Simulation summary

Calculations on ordered In0.25Al0.75P [Pmm2] with HSE yield a theoretical band-gap energy of 2.2 eV.
Calculations on Cd substituting for V in TiVCl6 [C2/m] (1 in 4) with HSE06+D3(BJ) yield a theoretical largest Eg near the Fermi energy of 1.347 eV, a theoretical E_gap (HOMO-LUMO) of 1.347 eV, a total magnetic moment per cell of 3 Bohr magnetons and a maximum local spin moment of 2.304 Bohr magnetons.
Calculations on NbW5Mo2 [C2/m] with r²SCAN yield a cell parameter a of 5.502 Å, a b lattice parameter of 18.00 Å and a unit-cell parameter c of 2.750 Å.
Calculations on the ordered Hg0.2Zn0.8Te (100) surface [I-4m2] (4.4 Å film) with r²SCAN yield an EA of 3.3 eV.
With PET-OMat-S (machine-learned potential), we obtain for B substituting for C in ZnC [P-3m1] (1 in 18) (remark: doubtful: it includes the strain energy of another functional's geometry) a substitutional energy of 0.8 eV.
With TM, we obtain for β′-Mg9Si5 a formation energy of -0.1 eV per atom.
With GGA-PBEsol, we obtain for an Al(Zn) center in Mg5AgZn2 [Fmmm] (1 in 8) (remark: doubtful) a substitutional energy of 0.5 eV.
Calculations on the (010) surface of In3Al2N3P2 [Cm] (3.6 Å film) with GGA-PBEsol yield an ionization potential (IP) of 5.6 eV.
With GGA-PBEsol, we obtain for a neutral Vac(Ge) center (site 4 of 5) in ordered Sn0.375Ge0.625 [Cm] (32-atom cell) a mean density of states in a window of roughly ±0.4 eV centred on EF of 0.239 states/eV per atom.
With r2SCAN+D3(BJ)-ATM, we obtain for the (001) surface of orthorhombic LaYO3 [Pnma] (5.8 Å film) an EA of 1.9 eV.
Calculations on a neutral Va(V) center (next to 1 S and 5 Se) in WVS2Se2 [P1] (24-atom cell) with HSE12s yield a mean density of states in a window of roughly ±0.4 eV centred on EF of 0.260 states/eV per atom.
Calculations on TiPtS3Se [Cm] with DD-r2SCANH+SOC yield a theoretical largest Eg near the Fermi energy of 0.852 eV and a theoretical E_gap (HOMO-LUMO) of 0.852 eV.
With PET-OMAD-S (machine-learned potential), we obtain for Ta4W3 [Cm] a formation energy of -0.1 eV per atom.
Calculations on the FrNa2Bi (010) surface [Pmmn] (7.6 Å film) with r²SCAN (remark: doubtful) yield a mean nearest-neighbour (NN) spacing of 3.368 Å.
As measured, undoped AgInS2 (chalcopyrite, I-42d) has a band gap of 1.9 eV. With SCAN, we obtain for a Nb(In) center in tetragonal AgInS2 (1 in 10) a theoretical largest Eg near the Fermi energy of 0.704 eV and a theoretical E_gap (HOMO-LUMO) of 0.000 eV.
With r²SCAN, we obtain for Fe substituting for Pt (site 2 of 5) in CrPt12Pd3 [P4/mmm] (8.33% Fe) a cell parameter a of 3.909 Å, a unit-cell parameter c of 15.63 Å, a ⟨dNN⟩ (dopant site, 12-fold coordination) of 2.728 Å and a relative change in volume per atom of -0.974 %.
Calculations on a sheet of MnCoSe2 [P-4m2] (1 layer) with r2SCAN+rVV10 yield a magnetic moment per atom of 1.5 μB per atom.
When Mg0.4Cd0.6Te (alloy, F-43m) is measured, the band gap is 2.35 eV (film, 5 K). Calculations on the ordered Mg0.4Cd0.6Te (11-20) surface [R3m] (6.9 Å film) with HSE yield a theoretical minimum vertical band gap of 2.584 eV.
With HSE, we obtain for the Ir2Ni (001) surface [Pnma] (3.9 Å film) (remark: doubtful: it includes the strain energy of another functional's geometry) a surface energy γ of 1.9 J/m2.
With WC, we obtain for Ta4AlC3 MAX phase a mean density of states in a window of roughly ±0.4 eV centred on EF of 0.309 states/eV per atom.
With r²SCAN, we obtain for FeCo2Ga [P4/mmm] a cell parameter a of 3.984 Å and a unit-cell parameter c of 2.893 Å.
Calculations on Zn substituting for Cd (site 1 of 4) in Cd6S5Se [R3] (1 in 12) with GGA-PBEsol yield a substitutional energy of -0.3 eV.
Calculations on a Sb(Se) center (site 3 of 3) in ordered KTe0.5Se1.5 [P21/c] (1 in 12) with MACE-MPA-0 (machine-learned potential) yield a substitutional energy of 0.3 eV.
Calculations on the TaCo4Ga3 (100) surface [I4/mmm] (10.2 Å film) with HISS (remark: doubtful) yield a work function φ of 4.5 eV.
Calculations on the BaCaFeN2 (010) surface [C2/m] (9.9 Å film) with HSE (remark: not the ground state) yield a theoretical band-gap energy of 0.0 eV.
With MS2, we obtain for a neutral Vac(P) center in Na2AgPO4 [I-42m] (32-atom cell) a total magnetic moment per cell of 1 Bohr magnetons and a maximum local spin moment of 0.303 Bohr magnetons.
With HSE, we obtain for ordered CuIn0.5Al0.5SSe [C2] a formation energy of -0.7 eV per atom.
With r²SCAN, we obtain for a neutral Br interstitial in Cs2NaAsBr6 [Fm-3m] (30-atom cell, from the pure elements) a defect formation enthalpy ΔHf of 1.2 eV.
With r²SCAN, we obtain for the (010) surface of Cu2AsSe2S [Cmc21] (3.7 Å film) a mean nearest-neighbour (NN) spacing of 2.249 Å, a film thickness measured between the outermost atomic centers of 1.495 Å and a minimum distance between any two atoms of 2.193 Å.
Calculations on GeSi5 [Pmn21] with HSE yield a formation energy of 0.0 eV per atom.
With r²SCAN, we obtain for a (110) film of HfTiCu (about 11 Å thick, with Pd for the outermost Cu) (remark: doubtful) a work function φ of 4.1 eV.
Calculations on the Cs2K2OsO4 (010) surface [C2/m] (9.6 Å film) with HSE yield a mean nearest-neighbour (NN) spacing of 2.249 Å, a film thickness measured between the outermost atomic centers of 8.889 Å and a minimum distance between any two atoms of 1.828 Å.